DFT results

DFT-r2SCAN predicts that trigonal Zn4SSe2Te in P3m1 (ε_biax = +2.4% in the (0001) plane, all other strains zero) has a hole mass (harmonic mean over directions) of 0.321 m_e, an energy relative to the unstrained cell of 11.21 meV/atom and a mean in-plane stress, positive in tension of 3.124 GPa.
DFT (LDA) gives rhombohedral CuNb in R-3m a density of states within about 0.2 eV of the Fermi level of 0.839 states/eV per atom and a mean Fermi velocity of 5.449 10⁵ m/s.
r2SCAN+rVV10 gives trigonal ZrS2 (zirconium disulfide) in P-3m1 a shear modulus (Hill average) of 25.83 GPa, a Young's modulus (Hill average) of 63.08 GPa, an elastic constant C11 of 142.9 GPa, an elastic constant C12 of 28.56 GPa and an elastic constant C13 of 8.65 GPa.
HSEsol predicts that tetradymite-type Sb2SeTe2 in R-3m ((0001) in-plane biaxial strain of -1.6%) has a calculated band gap of 0.00 eV. When unstrained Sb2SeTe2 (R-3m) is measured, the band gap is 0.34 eV (296 K, optical transmission).
DFT-PBEsol gives orthorhombic SnPtLa in Pnma (keeping the CePtSn lattice) a mean distance to the nearest neighbour of 2.806 Å and a mean distance from the La site to its 16 nearest neighbours of 3.401 Å.
PET-MAD-S 1.6+D3(BJ) (machine-learned potential) gives In10P8SbAs in Pm an elastic Debye temperature of 262.9 K.
DFT-PBE gives SrZrO3 in Imma (-0.8% biaxial strain in the (001) plane) an energy relative to the unstrained cell of 1.667 meV/atom and a mean in-plane stress, positive in tension of -2.229 GPa.
DFT-PBEsol gives orthorhombic PdPt3Co4 in Pmmm (P = 12 GPa) a lattice constant a of 2.613 Å, a lattice constant b of 5.227 Å, a lattice constant c of 7.200 Å, a density of 15.66 g/cm³, a mean distance to the nearest neighbour of 2.578 Å and a shortest distance from Co to its first shell of neighbours of 2.576 Å.
HSE06@PBE predicts that monoclinic ordered In0.5Ga1.5O3 in Cm has a calculated band gap of 3.58 eV. When In0.5Ga1.5O3 (alloy) is measured, the band gap is 4.55 eV (PLD film).
DFT-PBEsol predicts that rhombohedral HfZn2GeO6 in R3 has a calculated band gap of 3.03 eV.
PBE0 gives cubic STO a calculated band gap of 4.08 eV. As measured, it has a band gap of 3.2 eV (bulk).
WC gives SnGe in F-43m a transverse speed of sound in a polycrystal of 2.363 km/s and an elastic Debye temperature of 253.7 K.
LAK gives hexagonal Zr6BSn2 in P-62m (remark: doubtful: it includes the strain energy of another functional's geometry) a formation energy of -0.47 eV per atom.
DFT-PBEsol predicts that TiCoAl2 in Fm-3m has a density of states within about 0.2 eV of the Fermi level of 0.994 states/eV per atom, a mean Fermi velocity of 1.862 10⁵ m/s, a spin polarisation near the Fermi level of 74.01 % and a largest spin moment on one atom of 0.644 μB.
GFN1-xTB (tight binding) gives gamma-silicon nitride ((001) in-plane biaxial strain of -1%) an energy relative to the unstrained cell of 2.977 meV/atom and a mean in-plane stress, positive in tension of -5.388 GPa.
DFT-r2SCAN gives NbN in P63mc a lattice constant a of 3.175 Å, a lattice constant c of 6.011 Å, a density of 6.766 g/cm³ and a mean distance to the nearest neighbour of 1.973 Å. Experimentally, NbN (fcc, Fm-3m) has a density of 8.47 g/cm³.
PBE0 gives trigonal Mn3CdSe4 in P3m1 a magnetic moment of 1.88 μB per atom.
DFT-PBE predicts that tetragonal AuLi3Cl4 in I4/mmm has a volume of 19.2 Å³ per atom.
DFT-PBE predicts that orthorhombic Co5Fe3 in Pmm2 ([001] axis strained uniaxially by +0.75%) has a longest distance from Fe to its first shell of neighbours of 2.477 Å and a mean transverse strain of -0.195 %.
DFT-PBEsol gives LaCrGe3 in P63/mmc a density of states within about 0.2 eV of the Fermi level of 0.341 states/eV per atom, a spin polarisation near the Fermi level of -57.49 % and a largest spin moment on one atom of 1.396 μB. Measurements on it find an ordered moment of 1.22 μB (for Cr, by neutron diffraction).
DFT-PBEsol predicts that cubic Na4H3F in Pm-3m ([110] axis strained uniaxially by +1%) has an energy relative to the unstrained cell of 0.192 meV/atom and a uniaxial stress, positive in tension of 0.520 GPa.
DFT-PBE gives rhombohedral ordered Mg0.5Zn0.5O in R3m ((10-10) in-plane biaxial strain of -1%) an energy relative to the unstrained cell of 1.565 meV/atom and a mean in-plane stress, positive in tension of -1.894 GPa.
SevenNet-0 (machine-learned potential) gives tetragonal GaIn4As2P3 in I-4m2 a formation energy of -0.24 eV per atom.
DFT-PBE gives cubic potassium hexabromotellurate a volume of 36.6 Å³ per atom. Measurements on it find a volume of 34.47 Å³/atom (diffraction).